First-principles data

InGaTi5Sb7 (R3m) by PET-OMat-S (machine-learned potential) → atomic volume 25.8 Å^3/atom
Pd3Cr (#139), -1.6% biaxial strain in the (001) plane by rMS-RPBEl → density of electronic states g(E) within roughly 0.2 eV on either side of the Fermi level 1.152 states/eV per atom, spin polarisation in the vicinity of the Fermi level 60.27 %, maximum spin magnetic moment on a single atom 3.267 μ_B
Al2Ga5P3Sb4 (#160), +3% biaxial strain in the (0001) plane by MACE-MPA-0 (machine-learned potential) → atomic volume 26.8 Å^3/atom
VInO4 (#63), at 5 GPa by HSE06 → calculated minimum vertical band gap 4.850 eV
InTi4N2S (#187), +1.2% biaxial strain in the (11-20) plane by r2SCAN → density of electronic states g(E) within roughly 0.2 eV on either side of the Fermi level 0.538 states/eV per atom, strain energy E_s 4.029 meV per atom, direction-averaged in-plane stress σ_ip (positive for tension) 3.952 GPa
MoF6 (#162), at 2 GPa by HSE06+D3 → calculated minimum vertical band gap 6.022 eV
GeSbSe (#12) by r2SCAN+D3(BJ) → atomic volume 28.3 Å^3/atom
ordered CuGa0.5Al0.5Se2 (#40) by PBEsol → formation enthalpy -0.49 eV per atom
GaCe (#166) by r2SCAN+SOC (remark: doubtful: it includes the strain energy of another functional's geometry) → energy relative to the Cmcm phase 324.6 meV per atom
TaTi3C2Si2 (Pmm2) by r2SCAN (remark: doubtful: the average over energy may be far from the value at the Fermi level itself, and can even change the other way) → density of electronic states g(E) within roughly 0.2 eV on either side of the Fermi level 0.508 states/eV per atom
ordered Cs0.5Rb0.5CaBi (#99) by r2SCAN+D3(BJ) (remark: doubtful) → hole conductivity effective mass (directional harmonic mean) 2.339 m_0
PdCu4Ag2In2 (C2/m) by LDA (remark: doubtful: it includes the strain energy of another functional's geometry) → formation enthalpy -0.04 eV per atom
AlIr6Zn5 (#71), +2% uniaxial strain along [100], other dimensions held by HSE06 → density of electronic states g(E) within roughly 0.4 eV on either side of the Fermi level 0.375 states/eV per atom, strain energy E_s 6.361 meV per atom, σ (uniaxial, tension positive) 7.353 GPa
Ge2H12B2N2 (P21/c), at 4 GPa by r2SCAN+rVV10 → a-axis length 4.169 angstrom, b 6.975 angstrom, cell length c 10.57 angstrom, theoretical density 2.446 g/cc, mean nearest-neighbour (NN) spacing 1.250 angstrom, shortest center-to-vertex distance in the B coordination polyhedron 1.209 angstrom
NbV7B8 (C2), +2% biaxial strain in the (001) plane by r2SCAN → atomic volume 9.6 Å^3/atom
ZrRb2I3Br3 (#166), at 3 GPa by HSE06 → relative change in volume ΔV/V_0 -17.20 %
RuY2LiO6 (#12), at 20 GPa by PBEsol+DMFT → maximum long-time d-shell magnetic moment in the paramagnetic phase 2.213 μ_B, instantaneous d-shell moment (maximum over sites) 2.554 μ_B
Mg2In2O5 (P63/mmc) by TASK (remark: doubtful) → hole conductivity effective mass (directional harmonic mean) 3.910 m_0
ordered Hf0.25Zr0.25Ti0.5Si2 (#6), +1.6% biaxial strain in the (100) plane by SevenNet-l3i5 (machine-learned potential) → atomic volume 15.8 Å^3/atom
Pt4Zr2HfGe4 (#71), on the lattice of HfZr2Ni4Ge4 by BEEF-vdW → calculated energy gap 0.00 eV
Zr2HfBa3Sb6 (#12) by SevenNet-0 (machine-learned potential) → atomic volume 33.2 Å^3/atom
CoRb3H6 (#225) by PBEsol → bulk modulus K 26 GPa
kyanite (Al2SiO5) (P-1), -1.5% uniaxial strain along [010] by r2SCAN → atomic volume 9.1 Å^3/atom [observed: unstrained Al2SiO5 (P-1): volume = 9.17 Å³/atom (298 K, diffraction)]
Ni11Si5 (#221) by PBEsol+DMFT → maximum long-time d-shell magnetic moment in the paramagnetic phase 0.084 μ_B, instantaneous d-shell moment (maximum over sites) 0.993 μ_B, mass enhancement m*/m 1.332